DFT results

[r2SCAN+rVV10] LaMg3Sb3 [R-3]: E_form = -0.79 eV atom⁻¹
[DFT (r2SCAN)] Mn4BSb2 [I4/mcm]: E_form = -0.12 eV atom⁻¹
[r2SCAN+rVV10] TlSiTe2 [I-42m]: E_form = -0.16 eV atom⁻¹
[r2SCAN+U] Al2WO6 [P321]: E_form = -2.80 eV atom⁻¹
[DFT (r2SCAN)] half-Heusler ScPdSb: E_form = -1.14 eV atom⁻¹
[DFT (r2SCAN)] Hf3Ir2CuInSb2 [Imm2]: E_form = -0.75 eV atom⁻¹
[r2SCAN+rVV10] Mg5Zn7O12 [Pm]: E_form = -2.19 eV atom⁻¹
[DFT (r2SCAN)] Ag23Au(BO4)(AsO4)7 [P1]: E_form = -0.75 eV atom⁻¹
[DFT (r2SCAN)] NiAu2In6 [P-3m1]: E_form = -0.27 eV atom⁻¹
[r2SCAN+rVV10] Rb6PbBr8 [R-3]: E_form = -1.79 eV atom⁻¹
[DFT (r2SCAN)] KTaW6Si6N18 [C2/m]: E_form = -1.01 eV atom⁻¹
[r2SCAN+rVV10] Ca3SiO [C2/c]: E_form = -1.52 eV atom⁻¹
[DFT (r2SCAN)] ScTaO4 [Cmmm]: E_form = -3.43 eV atom⁻¹
[r2SCAN+U] MgV2O6 [C2/c]: E_form = -2.55 eV atom⁻¹; vs expt.: MgV2O6 (C2/m): formation enthalpy = -526.19 kcal/mol (298 K)
[r2SCAN+rVV10] InTe [C2/m]: E_form = -0.43 eV atom⁻¹; vs expt.: InTe (I4/mcm): formation enthalpy = -17.2 kcal/mol (298 K)
[DFT (r2SCAN)] CsBaSiTe3 [C2/m]: E_form = -1.15 eV atom⁻¹
[DFT (r2SCAN)] BaCuGe [C2/m]: E_form = -0.45 eV atom⁻¹
[DFT (r2SCAN)] CsTb3Ni2Cu6Si6As2 [P-4m2]: E_form = -0.59 eV atom⁻¹
[BEEF-vdW] Ba3Ta6Si4O26 [P-62m]: E_form = -2.99 eV atom⁻¹
[r2SCAN+U+rVV10] Na2Mg3Fe5O10 [P-1]: E_form = -2.04 eV atom⁻¹
[DFT (PBEsol)] Zr7VFeNi7As8 [Pm]: E_form = -0.88 eV atom⁻¹
[hybrid DFT (HSE06)] LaPaO4 [I41/a]: E_form = -3.84 eV atom⁻¹
[DFT (r2SCAN)] Sc13Zr2N16 [I4/mmm]: E_form = -2.02 eV atom⁻¹
[DFT (PBEsol)] ilmenite CdTiO3: E_form = -2.34 eV atom⁻¹; vs expt.: formation enthalpy = -1231 kJ/mol (298 K, Barin's thermochemical tables)